First-principles data

compound & space group & functional & remark & result & measured \\
\hline
monoclinic InNbO₄ & P2/c & r2SCAN & - & STH level depth 1.67 eV; hole self-trapping energy 0.568 eV & - \\
hexagonal Ti₃C₂P (112̄0) surface & P6₃/mmc & r2SCAN & - & r2SCAN energy change on adsorption of H₂ without dissociation -0.34 eV & - \\
tetragonal Hf₃S₂ & I4/mmm & r2SCAN+D4 & - & magnetic moment per atom 0.00 Bohr magnetons per atom & - \\
monoclinic Ga₂AlAsTe₃ (001) surface & Cm & r2SCAN & may be polar & surface formation energy 0.46 J m⁻² & - \\
Ga4Sb2S9 & P21/m & r2SCAN+rVV10 & - & formation enthalpy -0.59 eV per atom & - \\
USc2Ni9 & R-3m & r2SCAN & - & formation enthalpy -0.37 eV per atom & - \\
orthorhombic Mo₄O₁₁ & Pnma & HSE06 & - & mean atomic volume 15.1 Å3/atom & volume = 15.04 Å³/atom (diffraction) \\
tetragonal BaInAlTe₄ & P4/nbm & r2SCAN+rVV10 & - & calculated energy gap 1.30 eV & - \\